HfCoF6 (R-3, no. 148) by r2SCAN+U (remark: without LO-TO splitting) => top zone-centre optical mode 651 1/cm
Ba2P2O7 (Pnma) by r2SCAN (remark: without LO-TO splitting) => top zone-centre optical mode 1159 1/cm
ZnCaGe2O6 (C2/c, no. 15) by r2SCAN (remark: without LO-TO splitting) => top zone-centre optical mode 875 1/cm; vs experiment: highest zone-centre phonon = 850.6 cm⁻¹ (polycrystal, 298 K, Raman spectroscopy)
AgInF4 (Cmmm) by r2SCAN (remark: has imaginary modes; without LO-TO splitting) => top zone-centre optical mode 504 1/cm
ordered Sn0.5Ge0.5Te (R-3m, no. 166) by r2SCAN+rVV10 (remark: has imaginary modes; without LO-TO splitting) => top zone-centre optical mode 144 1/cm
barylite-2O Be2BaSi2O7 by r2SCAN (remark: without LO-TO splitting) => top zone-centre optical mode 1111 1/cm
antimony(III) phosphate (P2_1/m, no. 11) by r2SCAN+rVV10 (remark: without LO-TO splitting) => top zone-centre optical mode 1106 1/cm; vs experiment: highest zone-centre phonon = 1053 cm⁻¹ (monoclinic layered, powder, 300 K, Raman scattering)
Cu2Th (P6/mmm, no. 191) by r2SCAN (remark: without LO-TO splitting) => top zone-centre optical mode 193 1/cm
layered perovskite lanthanum dititanate (P2_1, no. 4) by r2SCAN (remark: without LO-TO splitting) => top zone-centre optical mode 795 1/cm
Y3LaS6 (P2_1/m, no. 11) by r2SCAN (remark: without LO-TO splitting) => top zone-centre optical mode 344 1/cm
A-site-ordered perovskite Fe4Cu3DyO12 by r2SCAN+U (remark: without LO-TO splitting) => top zone-centre optical mode 610 1/cm
AlSiP (R3m, no. 160) by r2SCAN (remark: without LO-TO splitting) => top zone-centre optical mode 500 1/cm